Calculated properties

When antiperovskite La3InN (Pm-3m) is calculated with PET-OMat-S (machine-learned potential), the ΔEf is -0.9 eV per atom.
We ran PBEsol on ordered SnS0.5Se0.5 (#166) and found that its minimum optical phonon frequency ω_min at the Γ point (imaginary modes negative) is 34.00 cm^-1.
We ran PBEsol on MnFePdNi5 (#123) (+1.6% (100) biaxial strain, out-of-plane dimension fixed) and found that its mean NN distance is 2.485 Å, its shortest Mn–neighbor distance in the first coordination shell is 2.552 Å and its maximum distance from Mn to its first-shell neighbors is 2.635 Å.
We ran r2SCAN on a two-dimensional crystal of Sb2STe2 (isotropic in-plane strain of -1.2%) and found that its mean NN distance is 2.684 Å, its vertical distance between the top and bottom atoms is 7.518 Å, its shortest S–neighbor distance in the first coordination shell is 2.451 Å and its maximum distance from S to its first-shell neighbors is 2.451 Å.
We ran PBE on ordered HgS0.5Te0.375Se0.125 (#156) and found that its theoretical density is 7.318 g/cm³, its mean NN distance is 2.656 Å, its lattice constant a is 8.883 Å, its unit cell dimension c is 7.288 Å and its average distance from the Hg site to its 4 nearest neighbors is 2.728 Å.
When ordered Hf0.5Zr0.5W0.5Mo1.5 (#160) is calculated with r2SCAN (remark: doubtful: it includes the strain energy of another functional's geometry), the ΔEf is -0.1 eV per atom.
We ran r2SCAN on ReMoWS9 (#156) and found that its ΔEf is 0.0 eV per atom.
We ran GFN1-xTB (tight binding) on PbSi4CGe4 (R3m) and found that its mean atomic volume is 22 Å3/atom.
In experiments on Au (P63/mmc), the volume is 17.77 Å³/atom (diffraction). We ran PET-OMat-S (machine-learned potential) on hcp Au (P63/mmc) and found that its mean atomic volume is 18 Å3/atom.
We ran PBE on ordered Hf0.5Zr0.5SiO4 (#119) (+2.4% uniaxial strain parallel to [100]) and found that its energy relative to the unstrained structure is 6.069 meV atom⁻¹ and its tension-positive uniaxial stress is 7.391 GPa.
When LaLuAl2O6 (#155) (+3% biaxial strain parallel to (0001)) is calculated with PET-OMAD-S (machine-learned potential), the energy relative to the unstrained structure is 25.60 meV atom⁻¹ and the average in-plane stress (σxx + σyy)/2 (tensile > 0) is 11.87 GPa.
Experiment gives Ti (Im-3m) at ambient pressure a volume of 17.68 Å³/atom (298 K, diffraction). When beta-Ti (external pressure of 10 GPa) is calculated with GFN1-xTB (tight binding), the mean atomic volume is 17 Å3/atom.
Measurements on NaPb3 (Pm-3m) find a volume of 28.93 Å³/atom (diffraction). When L12 NaPb3 is calculated with PBE, the mean atomic volume is 30 Å3/atom.
We ran PBEsol on CuPTe2 (#166) (remark: doubtful) and found that its Fermi-surface average of vF is 9.118 10⁵ m/s.
We ran rSCAN on ScTiAl2O6 (#164) (remark: doubtful: it includes the strain energy of another functional's geometry) and found that its ΔEf is -3.4 eV per atom.
We ran LDA on Cs3NbO8 (#121) (remark: doubtful: it includes the strain energy of another functional's geometry) and found that its ΔEf is -1.7 eV per atom.
When K2TeOF4 (#63) is calculated with r2SCAN, the electron effective mass m* is 1.60 m₀.
We ran RPBE on GaVC2 (#156) ([0001] axis strained by +4.5%, remaining dimensions unchanged) (remark: doubtful) and found that its DOS near EF (about ±0.2 eV) is 0.264 states/eV per atom.
We ran PBE on ordered PbZr0.5Hf0.5O3 (#99) and found that its mh* (harmonic average over directions) is 0.626 m₀.
We ran PBE on NaLaHf2O6 (I-42m) and found that its ΔEf is -3.2 eV per atom.
When 1T-WTe2 is calculated with LDA, the Fermi-level density of states is 0.345 states/eV per atom and the Fermi-surface average of vF is 3.451 10⁵ m/s.
We ran HSE06@PBE on a two-dimensional crystal of Ge4NH4I and found that its calculated band-gap energy is 2.0 eV.
We ran r2SCAN on In5GaAs6 (#8) (+2.4% biaxial strain parallel to (001)) and found that its mean atomic volume is 28 Å3/atom.
We ran PET-MAD-S 1.6 (machine-learned potential) on OsRuAs4 (#10) and found that its compression modulus is 154 GPa.
We ran PET-MAD-S 1.6 (machine-learned potential) on CoNi2Si6 (Immm) and found that its mean atomic volume is 13 Å3/atom.
We ran vdW-DF-cx on Sn5SbAs6 (Cm) (+1% biaxial strain in the (100) plane) and found that its DOS near EF (about ±0.4 eV) is 0.398 states/eV per atom.
When Nb3Mo3Co7 (#160) (-2% uniaxial strain parallel to [0001]) is calculated with LDA, the DOS near EF (about ±0.4 eV) is 1.157 states/eV per atom, the energy relative to the unstrained structure is 7.298 meV atom⁻¹ and the tension-positive uniaxial stress is -9.258 GPa.
When Pb2ZrFeO6 (#225) is calculated with SevenNet-l3i5 (machine-learned potential), the mean atomic volume is 13 Å3/atom.
In the lab, MgS (Fm-3m) shows a highest zone-centre phonon of 240 cm⁻¹ (infrared spectroscopy). When B3 MgS is calculated with r2SCAN (remark: without LO-TO splitting), the top zone-centre optical mode is 337 cm^-1.
When Sn3SiGe5C9 (#157) (+2% (0001) biaxial strain, out-of-plane dimension fixed) is calculated with GLLB-SC, the electron effective mass m* is 0.34 m₀.
We ran LDA on C14 Laves phase TiFe2 (P63/mmc) (-2.4% biaxial strain in the (0001) plane, other dimensions held) and found that its mean NN distance is 2.349 Å, its shortest Ti–neighbor distance in the first coordination shell is 2.632 Å and its maximum distance from Ti to its first-shell neighbors is 2.774 Å.
When A-La2O3 (-3% (0001) biaxial strain, out-of-plane dimension fixed) is calculated with PBEsol, the average in-plane stress (σxx + σyy)/2 (tensile > 0) is -12.21 GPa.